{"compound": "La31SnO32Se8S16", "space_group": "Cm", "method": "DFT (r2SCAN)", "volume [Å³/atom]": 20.5}
{"compound": "SrIr2BeB", "space_group": "P4/mmm", "method": "DFT (PBEsol)", "bulk modulus [GPa]": 91}
{"compound": "germanium(IV) sulfide", "space_group": "Pm", "experiment": "GeS2 (I-42d): volume 22.88 Å³/atom (diffraction)", "method": "r²SCAN+rVV10", "volume [Å³/atom]": 22.2}
{"compound": "antiperovskite La3InN", "method": "DFT (r2SCAN)", "shear modulus [GPa]": 45, "Young's modulus [GPa]": 112}
{"compound": "MgZn3AlAsS4", "space_group": "P1", "method": "hybrid DFT (HSE06)", "theoretical band gap [eV]": 3.12}
{"compound": "GaAsSe", "space_group": "Pbam", "method": "DFT (r2SCAN)", "magnetic moment [μB/atom]": 0.00}
{"compound": "Zr7Se2S12", "space_group": "P-3", "method": "r²SCAN+rVV10, with faces that a learned potential relaxed and DFT didn't", "formation energy of a 5 nm particle, from slabs that a learned potential relaxed and DFT didn't [eV per atom]": -1.627}
{"compound": "Mg2ZnN2", "space_group": "Ibca", "method": "DFT (r2SCAN)", "magnetic moment [μB/atom]": 0.00}
{"compound": "löllingite (iron diarsenide)", "system": "(001) facet, spin-restricted", "method": "DFT (r2SCAN)", "surface energy [J/m2]": 1.58}
{"compound": "Y3AsS3", "space_group": "Pm-3m", "method": "DFT (r2SCAN)", "density [g/cm³]": 4.15, "energy above competing phases [meV/atom]": 136, "cohesive energy [eV/atom]": 5.54}
{"compound": "Ca2BeGeSiO7", "space_group": "P21", "method": "r²SCAN+rVV10", "shear modulus [GPa]": 61, "Young's modulus [GPa]": 155}
{"compound": "LiAgF4", "space_group": "I4/mcm", "method": "DFT (r2SCAN)", "density [g/cm³]": 4.52, "energy above competing phases [meV/atom]": 31, "cohesive energy [eV/atom]": 3.17}
{"compound": "Na2MgSiS4", "space_group": "I-42m", "method": "hybrid DFT (HSE06)", "theoretical band gap [eV]": 4.32}
{"compound": "LiTaS2", "space_group": "R3m", "method": "HSE06+D3", "magnetic moment [μB/atom]": 0.00}
{"compound": "W2AlGeSi2", "space_group": "Aem2", "system": "(001) surface", "method": "DFT (r2SCAN)", "surface energy [J/m2]": 2.14}
{"compound": "URu2Si2", "space_group": "I4/mmm", "method": "DFT (r2SCAN)", "shear modulus [GPa]": 92, "Young's modulus [GPa]": 234}